DFT results

ZnCuPtHf (space group F-43m, no. 216) by r2SCAN (remark: without LO-TO splitting) → top optical phonon 166 cm-1
Zn2Mg2SeTe3 (space group P-4m2, no. 115), at the lattice parameters of Cd2Zn2SeTe3 by r2SCAN (remark: without LO-TO splitting) → top optical phonon 303 cm-1
ZnBeS2 (space group P-4m2, no. 115) by PBEsol (remark: without LO-TO splitting) → top optical phonon 568 cm-1
skutterudite cobalt triantimonide by PBEsol (remark: without LO-TO splitting) → top optical phonon 275 cm-1; vs measured: highest zone-centre phonon 275 cm⁻¹ (skutterudite, infrared-active Fu mode, far-infrared reflection)
AuAg2Li3F6 (space group C2/m, no. 12) by r2SCAN+D3(BJ)-ATM (remark: without LO-TO splitting) → top optical phonon 521 cm-1
2H-WS2 (space group P63/mmc), +1.12% shear strain between [11-20] and [0001] by r2SCAN+D3(BJ) (remark: without LO-TO splitting) → top optical phonon 444 cm-1; vs measured: WS2 (P63/mmc): highest zone-centre phonon 438 cm⁻¹ (at 300 K, by infrared reflectance, on a pressed pellet)
FeGa2Si (space group P63/mmc) by HSE06 (remark: without LO-TO splitting) → top optical phonon 378 cm-1
Al2Ru (space group I4/mmm, no. 139) by r2SCAN (remark: without LO-TO splitting) → top optical phonon 457 cm-1
AuPtMg2Ba (space group I4mm, no. 107) by MACE-MPA-0 (machine-learned potential) (remark: without LO-TO splitting) → top optical phonon 239 cm-1
Cu2PS4 (space group I-42m, no. 121), under biaxial strain of +2.4% in the (001) plane by r2SCAN (remark: without LO-TO splitting) → top optical phonon 524 cm-1
Ba4O3 (space group P-43m, no. 215), under biaxial strain of +1.2% in the (111) plane by PBEsol (remark: without LO-TO splitting) → top optical phonon 328 cm-1
ZnHgSTe (space group I212121, no. 24) by Stillinger-Weber (force field) (remark: without LO-TO splitting) → top optical phonon 418 cm-1
Zn3La (space group Pmmn, no. 59) by HSE06 (remark: without LO-TO splitting) → top optical phonon 200 cm-1
AlGaIn3Sb5 (space group R3m, no. 160), [0001]–[1-100] shear strain: +1.5% by PBEsol (remark: without LO-TO splitting) → top optical phonon 309 cm-1
ZnHg2Se3 (space group P3m1, no. 156), at 2 GPa by CHGNet 0.3.0 (machine-learned potential) (remark: doubtful: it relaxed to a cell whose proportions differ from the given one's by over 8%; without LO-TO splitting) → top optical phonon 183 cm-1
BaMg2O3 (space group Immm) by r2SCAN (remark: without LO-TO splitting) → top optical phonon 532 cm-1
AlLa2Y (space group P4/mmm), on the lattice of MgLa2Y by r2SCAN (remark: without LO-TO splitting) → top optical phonon 151 cm-1
AuAg2Pd6Mg3 (space group C2/m, no. 12), ε_biax = +1.6% in the (001) plane, all other strains zero by SevenNet-l3i5 (machine-learned potential) (remark: without LO-TO splitting) → top optical phonon 226 cm-1
AlCuRh2 (space group P4/mmm, no. 123) by PBEsol (remark: without LO-TO splitting) → top optical phonon 317 cm-1
CdSn4SeTe4 (space group R3m, no. 160), at the lattice parameters of Sn4GeSeTe4 by r2SCAN (remark: without LO-TO splitting) → top optical phonon 145 cm-1
RbSe3Br (space group R3m, no. 160) by LDA (remark: without LO-TO splitting) → top optical phonon 290 cm-1
SnNa2GeCl6 (space group R3, no. 146), uniaxially strained by -1.5% along [1-100], zero transverse strain by PBEsol (remark: without LO-TO splitting) → top optical phonon 264 cm-1
TlSe-type In0.5Ga0.5Te by PET-OMAD-S (machine-learned potential) (remark: without LO-TO splitting) → top optical phonon 212 cm-1
GaAl3N2As2 (space group Cmm2, no. 35) by PBEsol (remark: without LO-TO splitting) → top optical phonon 557 cm-1